Calculated properties

HSE06 hybrid DFT predicts that rhombohedral In₄Al₄NAs₇ in R3m (P = 2 GPa) has a volume of 23.2 A^3/atom. r2SCAN meta-GGA gives trigonal thallium magnesium aluminum chloride TlMgAlCl₆ in P312 a volume of 27.3 A^3/atom. r2SCAN+rVV10 predicts that PbB2GeO6 in R-3 has a volume of 10.9 A^3/atom. PET-OMat-S (machine-learned potential) gives tetragonal Ca-Sc-Pt compound CaSc₂Pt₃ in P4/mmm a volume of 19.3 A^3/atom. r2SCAN meta-GGA predicts that trigonal potassium sodium hafnium fluoride KNaHfF₆ in P312 has a volume of 17.5 A^3/atom. HSE06+D3(BJ) predicts that trigonal PtTiTe₃S in P3m1 has a volume of 23.0 A^3/atom. HSE06 hybrid DFT gives orthorhombic KAu₂PSe₄ in I222 (P = 3 GPa) a volume of 25.5 A^3/atom. HISS predicts that orthorhombic Ti-V-Ni compound TiVNi₆ in Cmmm has a volume of 10.9 A^3/atom. r2SCAN meta-GGA gives orthorhombic NbAsS in Immm a volume of 17.6 A^3/atom. GGA-PBEsol gives chalcopyrite InGaP₂ a volume of 22.6 A^3/atom. GGA-PBEsol gives tetragonal Li₅PS in P4/mmm a volume of 13.9 A^3/atom. r2SCAN meta-GGA predicts that monoclinic Hg-Ag compound Hg₂Ag₃ in C2/m has a volume of 19.1 A^3/atom. PET-OMAD-S (machine-learned potential) gives tetragonal Mg-Zn-Zr-Bi compound Mg₃ZnZr₄Bi₄ in I4mm a volume of 23.8 A^3/atom. r2SCAN meta-GGA predicts that tetragonal BaHgAsH in P4/nmm (-0.5% isotropic strain within the (001) plane) has a volume of 23.1 A^3/atom. DFT-LDA predicts that tetragonal sodium gallium selenide NaGaSe₂ in I4̄2d has a volume of 25.3 A^3/atom. r2SCAN meta-GGA predicts that cubic caesium hexachloroplatinate in Fm3̄m has a volume of 30.6 A^3/atom. Experimentally, Cs2PtCl6 (Fm-3m) has a volume of 29.35 Å³/atom (diffraction). r2SCAN meta-GGA predicts that orthorhombic PbSi₄C₂Ge₃ in Imm2 has a volume of 18.0 A^3/atom. r2SCAN-L gives RbCdYBr6 in P312 a volume of 37.0 A^3/atom. optB88-vdW predicts that tetragonal tantalum molybdenum nitride TaMoN in P4/nmm has a volume of 12.5 A^3/atom. Measurements on it find a volume of 12.34 Å³/atom (diffraction). GGA-PBEsol gives trigonal strontium bismuth sulfide SrBi₂S₆ in P3̄1m (uniaxial [11̄00] strain of +1%) a volume of 27.3 A^3/atom. r2SCAN meta-GGA gives CuAu in P6/mmm a volume of 16.4 A^3/atom. Experiment gives CuAu (P4/mmm) a volume of 14.39 Å³/atom (diffraction). SevenNet-0 (machine-learned potential) predicts that tetragonal lanthanum nickel antimonide LaNiSb₂ in P4/nmm has a volume of 24.5 A^3/atom. SevenNet-l3i5 (machine-learned potential) predicts that orthorhombic TaNbAsP in Pmm2 (-2% isotropic strain within the (001) plane) has a volume of 16.7 A^3/atom. WC gives Sr4SnTe5 in I4/mmm (+0.75% uniaxial strain along [001]) a volume of 35.6 A^3/atom.